Calculated properties

Au2MnMg (Fm-3m) was studied in LDA, where its near-Fermi-level density of states (DOS, window half-width ≈ 0.2 eV) equals 0.490 states/eV per atom, its average electron speed at the Fermi level equals 7.156 10⁵ m/s, its degree of spin polarisation around E_F equals -36.91 % and its largest single-site spin moment (m_max) equals 3.703 Bohr magnetons.
Within HSE06, AlLaO (P4/nmm) is found to have a near-Fermi-level density of states (DOS, window half-width ≈ 0.2 eV) of 0.387 states/eV per atom.
Zn3Rh4Sb (I4/mmm) was studied in MS-B86bl, where its near-Fermi-level density of states (DOS, window half-width ≈ 0.2 eV) equals 0.213 states/eV per atom.
GaIr2Ti (I4/mmm) was studied in MS1, where its near-Fermi-level density of states (DOS, window half-width ≈ 0.2 eV) equals 0.240 states/eV per atom and its average electron speed at the Fermi level equals 7.587 10⁵ m/s.
LaNi4Ag (F-43m) (on the lattice of LaPt4Ag) was studied in r²SCAN, where its near-Fermi-level density of states (DOS, window half-width ≈ 0.2 eV) equals 1.047 states/eV per atom, its degree of spin polarisation around E_F equals -77.32 %, its elastic stiffness constant C11 equals 49.17 GPa, its elastic stiffness constant C12 equals 7.38 GPa, its elastic stiffness constant C44 equals -15.44 GPa and its largest single-site spin moment (m_max) equals 0.525 Bohr magnetons.
Within r²SCAN, Al2In6O (Fm-3m) (fixed Y6Al2O cell) is found to have a near-Fermi-level density of states (DOS, window half-width ≈ 0.2 eV) of 0.436 states/eV per atom.
Within SCAN+rVV10, CrNb3TiN5 (Imm2) is found to have a near-Fermi-level density of states (DOS, window half-width ≈ 0.2 eV) of 0.483 states/eV per atom, a degree of spin polarisation around E_F of 15.24 % and a largest single-site spin moment (m_max) of 2.633 Bohr magnetons.
Within AM05, MoP2 (Cmc2_1) (+1.6% (001) biaxial strain, out-of-plane dimension fixed) is found to have a near-Fermi-level density of states (DOS, window half-width ≈ 0.2 eV) of 0.187 states/eV per atom.
Within r²SCAN, In2Hf3N4 (P-3m1) is found to have a near-Fermi-level density of states (DOS, window half-width ≈ 0.2 eV) of 0.189 states/eV per atom.
Bi5Ta3In (P6/mmm) was studied in HSE06 (remark: doubtful), where its near-Fermi-level density of states (DOS, window half-width ≈ 0.2 eV) equals 0.422 states/eV per atom.
Within MS-PBEl, Ta3P4 (Immm) is found to have a near-Fermi-level density of states (DOS, window half-width ≈ 0.2 eV) of 0.407 states/eV per atom.
Cu2Pt3Rh2 (R3m) (under 8 GPa pressure) was studied in r²SCAN, where its near-Fermi-level density of states (DOS, window half-width ≈ 0.2 eV) equals 1.167 states/eV per atom.
Within r²SCAN, CrNbTi2C3 (Cm) (fixed Ti2TaNbC3 cell) is found to have a near-Fermi-level density of states (DOS, window half-width ≈ 0.2 eV) of 0.387 states/eV per atom, a degree of spin polarisation around E_F of 10.79 % and a largest single-site spin moment (m_max) of 1.962 Bohr magnetons.
Al4Ni2AgPt (Amm2) was studied in PBEsol, where its near-Fermi-level density of states (DOS, window half-width ≈ 0.2 eV) equals 0.317 states/eV per atom.
Cu3Ir (C2/m) (+2% (001) biaxial strain) was studied in LDA, where its near-Fermi-level density of states (DOS, window half-width ≈ 0.2 eV) equals 0.665 states/eV per atom and its average electron speed at the Fermi level equals 3.832 10⁵ m/s.
Within PBEsol, MnP-type PdGe (-3.6% (001) biaxial strain, out-of-plane dimension fixed) is found to have a near-Fermi-level density of states (DOS, window half-width ≈ 0.2 eV) of 0.238 states/eV per atom, an E_strained − E_unstrained of 46.62 meV atom⁻¹ and a mean in-plane normal stress in the tension-positive convention of -14.24 GPa.
Within r2SCAN+SOC, Bi4Cu2Ag (R-3m) (under 1.5 GPa pressure) is found to have a near-Fermi-level density of states (DOS, window half-width ≈ 0.2 eV) of 0.437 states/eV per atom.
Hf4N3 (C2/m) was studied in HISS, where its near-Fermi-level density of states (DOS, window half-width ≈ 0.2 eV) equals 0.296 states/eV per atom.
Within PBEsol, Mo2O3 (R-3c) (under uniaxial strain of +2% in the [11-20] direction, other dimensions fixed) is found to have a near-Fermi-level density of states (DOS, window half-width ≈ 0.2 eV) of 0.164 states/eV per atom, an E_strained − E_unstrained of 5.007 meV atom⁻¹ and a σ (uniaxial, tension positive) of 8.122 GPa.
Within optB88-vdW, SnHgPb2TeSe3 (Pm) is found to have a near-Fermi-level density of states (DOS, window half-width ≈ 0.2 eV) of 0.135 states/eV per atom.
Within AM05+U, MoSrO3 (Imma) (remark: doubtful) is found to have a near-Fermi-level density of states (DOS, window half-width ≈ 0.2 eV) of 0.394 states/eV per atom.
Ni3Pd3Pt2 (Pmmm) (fixed Fe2Pd3Ni3 cell) was studied in HISS (remark: doubtful: the cell isn't fully relaxed), where its near-Fermi-level density of states (DOS, window half-width ≈ 0.2 eV) equals 0.394 states/eV per atom, its degree of spin polarisation around E_F equals -28.35 % and its largest single-site spin moment (m_max) equals 1.514 Bohr magnetons.
GeSe (P6_3/mmc) (+2.4% (10-10) biaxial strain) was studied in r²SCAN, where its near-Fermi-level density of states (DOS, window half-width ≈ 0.2 eV) equals 0.161 states/eV per atom, its average electron speed at the Fermi level equals 4.393 10⁵ m/s, its E_strained − E_unstrained equals 8.423 meV atom⁻¹ and its mean in-plane normal stress in the tension-positive convention equals 2.393 GPa.
Experimentally, unstrained SrRuO3 (Pnma) has an ordered moment of 1.4 μB (for Ru, neutron powder diffraction). SrRuO3 (I4/mcm) (+2.4% biaxial strain in the (100) plane) was studied in PBEsol, where its near-Fermi-level density of states (DOS, window half-width ≈ 0.2 eV) equals 0.512 states/eV per atom, its degree of spin polarisation around E_F equals -20.58 %, its largest single-site spin moment (m_max) equals 1.205 Bohr magnetons, its E_strained − E_unstrained equals 11.56 meV atom⁻¹ and its mean in-plane normal stress in the tension-positive convention equals 6.549 GPa.
Within HSE06, In4AuCoSr2 (Amm2) is found to have a near-Fermi-level density of states (DOS, window half-width ≈ 0.2 eV) of 0.429 states/eV per atom.
Within PBEsol, ZnNiCo2Sc4 (R-3m) (+3% [1-100] uniaxial strain) is found to have a near-Fermi-level density of states (DOS, window half-width ≈ 0.2 eV) of 0.705 states/eV per atom, an E_strained − E_unstrained of 5.152 meV atom⁻¹ and a σ (uniaxial, tension positive) of 3.434 GPa.
Ni4Pt3Fe (Immm) was studied in MS-B86bl, where its near-Fermi-level density of states (DOS, window half-width ≈ 0.2 eV) equals 0.837 states/eV per atom, its degree of spin polarisation around E_F equals -68.28 % and its largest single-site spin moment (m_max) equals 3.270 Bohr magnetons.
Within LDA, WHg3N4 (I-42m) is found to have a near-Fermi-level density of states (DOS, window half-width ≈ 0.2 eV) of 0.099 states/eV per atom.
Zn4CdS4Te (I4/m) was studied in r²SCAN, where its near-Fermi-level density of states (DOS, window half-width ≈ 0.2 eV) equals 0.134 states/eV per atom.
Within SCAN, AlIn2As2Sb (P-3m1) is found to have a near-Fermi-level density of states (DOS, window half-width ≈ 0.2 eV) of 0.434 states/eV per atom.
Al4CuCaGe2 (R-3m) was studied in PBEsol, where its near-Fermi-level density of states (DOS, window half-width ≈ 0.2 eV) equals 0.206 states/eV per atom.
Within HSE06, Pt2Fe5Pd (Imm2) (on the lattice of Mn2Fe5Pd) is found to have a near-Fermi-level density of states (DOS, window half-width ≈ 0.2 eV) of 0.448 states/eV per atom, a degree of spin polarisation around E_F of -53.47 % and a largest single-site spin moment (m_max) of 3.066 Bohr magnetons.